{"formula": "tetragonal rubidium", "sg": "I4/mmm, no. 139", "xc": "r2SCAN", "volume [Å³ per atom]": 94.5, "measured": "Rb (Im-3m): volume = 88.14 Å³/atom (77 K, diffraction)"}
{"formula": "cubic BaF2", "sg": "Fm-3m", "xc": "PET-OMAD-S (machine-learned potential)", "volume [Å³ per atom]": 19.4, "measured": "volume = 19.86 Å³/atom (diffraction)"}
{"formula": "cubic RuW₃", "sg": "Pm3̄m, no. 221", "xc": "r2SCAN", "volume [Å³ per atom]": 15.4}
{"formula": "rocksalt titanium carbide", "case": "at a pressure of 3 GPa", "xc": "r2SCAN", "volume [Å³ per atom]": 10.0, "measured": "TiC (Fm-3m) at ambient pressure: volume = 10.13 Å³/atom (diffraction)"}
{"formula": "Li", "sg": "Im-3m", "case": "started as bcc", "xc": "PET-OMAD-S (machine-learned potential)", "volume [Å³ per atom]": 20.2, "measured": "volume = 21.63 Å³/atom (293 K, diffraction)"}
{"formula": "trigonal B₂NP", "sg": "P3m1, no. 156", "xc": "PBEsol", "volume [Å³ per atom]": 8.7}
{"formula": "cubic tantalum carbide", "xc": "PBE", "volume [Å³ per atom]": 11.2, "measured": "volume = 11.04 Å³/atom (diffraction)"}
{"formula": "layered alpha-lithium aluminate", "case": "at a pressure of 1.5 GPa", "xc": "PBE", "volume [Å³ per atom]": 8.2, "measured": "LiAlO2 (P41212) at ambient pressure: volume = 10.52 Å³/atom (diffraction)"}
{"formula": "trigonal ordered Ge₀.₂₅Si₀.₇₅", "sg": "P3m1, no. 156", "case": "uniaxially strained by -1.5% along [0001]", "xc": "PBEsol", "volume [Å³ per atom]": 20.4}
{"formula": "cubic Na₂KSb", "sg": "Fm3̄m, no. 225", "case": "at a pressure of 3 GPa", "xc": "PBEsol", "volume [Å³ per atom]": 25.3}
{"formula": "γ-copper(I) bromide", "sg": "F4̄3m, no. 216", "xc": "r2SCAN", "volume [Å³ per atom]": 22.6, "measured": "volume = 23.09 Å³/atom (diffraction)"}
{"formula": "MgZnSe2", "sg": "P63mc", "xc": "PBEsol", "volume [Å³ per atom]": 24.3}
{"formula": "cubic SnPt₂Hf", "sg": "Fm3̄m, no. 225", "xc": "r2SCAN", "volume [Å³ per atom]": 18.0}
{"formula": "alpha-hafnium", "xc": "PBEsol", "volume [Å³ per atom]": 21.6, "measured": "volume = 22.38 Å³/atom (diffraction)"}
{"formula": "tetragonal ordered Ga₀.₅Al₀.₅Sb", "sg": "P4̄m2, no. 115", "xc": "PBE", "volume [Å³ per atom]": 30.2}
{"formula": "hexagonal AuScGe", "sg": "P6₃mc, no. 186", "xc": "PBEsol", "volume [Å³ per atom]": 18.2, "measured": "volume = 18.34 Å³/atom (diffraction)"}